BiScO4 in #65 | LDA | computed smallest direct gap: 0.232 eV
MgCaSbH in #129 | HSE06 | computed smallest direct gap: 1.630 eV
W3MoS2Se6 in P3m1, +1.5% biaxial strain in the (0001) plane | rVV10 | computed smallest direct gap: 0.462 eV
cubic boron arsenide, uniaxial strain ∥ [110]: +0.8% | GFN1-xTB (tight binding) | computed smallest direct gap: 3.398 eV [experiment: unstrained BAs (F-43m): smallest direct gap = 4.12 eV (298 K, ellipsometry)]
LiGe2H3O5 in #1 | HSE06 | computed smallest direct gap: 3.784 eV
2H-tungsten diselenide, +1.2% shear, axes [11-20] and [1-100] | HISS | computed smallest direct gap: 2.124 eV [experiment: unstrained WSe2 (P63/mmc): smallest direct gap = 1.62 eV (300 K, piezoreflectance)]
Cd5MgSe4Te2 in #157 | optB88-vdW | computed smallest direct gap: 0.731 eV
TlCl2Br in #8 | HSE06+D3 | computed smallest direct gap: 3.028 eV
CdSiN2 in I-42d, at 8 GPa | M06-HF | computed smallest direct gap: 10.59 eV
LiO in C2/m, -1.2% uniaxial strain along [010] | HSE06 | computed smallest direct gap: 5.074 eV [experiment: unstrained LiO (P63/mmc): optical gap = 3.0 eV (powder, 295 K, UV/Vis diffuse reflectance)]
B3 magnesium telluride, +2% [001] uniaxial strain, lateral dimensions fixed | HSE12 | computed smallest direct gap: 3.402 eV [experiment: unstrained MgTe (F-43m): band gap = 3.5 eV (quoted in the Experimental column of Table 1)]
GaAgCd2Te4 in #121 | Hartree-Fock | computed smallest direct gap: 7.048 eV
ZnSe in P3m1, +3% biaxial strain in the (0001) plane | MS2 | computed smallest direct gap: 1.417 eV [experiment: unstrained ZnSe (F-43m): band gap = 2.58 eV (298 K, direct)]
cinnabar mercuric telluride | HSE06 | computed smallest direct gap: 1.503 eV [experiment: HgTe (F-43m): band gap = 0 eV (a semimetal, at an unstated temperature)]
GaPbIO6 in P312 | HLE17 | computed smallest direct gap: 2.427 eV
Cd2STe in #31 | DD-PBE0 | computed smallest direct gap: 1.267 eV
Al3NAs2 in #119, pressurized to 16 GPa | HSE06 | computed smallest direct gap: 1.531 eV
SnAg2GeCl6 in #146 | HSE06 | computed smallest direct gap: 4.449 eV
Zn2STe in #156 | LDA (remark: doubtful: the gap is so narrow that the bands may be crossed or inverted) | computed smallest direct gap: 0.057 eV
MgZn2S3 in R3m | PBEsol | computed smallest direct gap: 2.317 eV
magnesium indium selenide in #111 | rSCAN | computed smallest direct gap: 1.545 eV
Ba2SrBr5Cl in #8 | MS1 | computed smallest direct gap: 5.285 eV
CdSrO2 in #152, at the lattice parameters of SrZnO2 | M06-SX | computed smallest direct gap: 3.498 eV
MgZnSeS in I41md | HSE06 | computed smallest direct gap: 1.896 eV